Computed values

Formula  Space group  System  Theory  Remark  net spin moment [μ_B/atom]  measured
cesium rubidium vanadium fluoride (CsRbVF6)  Cmcm  -  PBE+U  -  0.11  -
intermetallic Eu2RhIn6Pb2  P4/mmm  -  PBE+U  -  0.00  -
BaSrCrBiO6  F-43m  -  LDA+U  -  0.11  -
intermetallic GaNi2Cu  Fm-3m  constrained to the TiNi2Cu lattice  DFT (LDA)  -  0.00  -
intermetallic CoIr  P6_3/mmc  -  LAK  not the ground state  1.35  -
1T-CrTe2  P-3m1  -  hybrid DFT (HSE06)  -  0.89  saturation moment per atom = 0.7 μB (magnetisation)
K2MnSe2O6  R-3m  -  PBE+U  -  0.00  -
intermetallic CoCu3  P-6m2  -  DFT (PBEsol)  -  0.39  -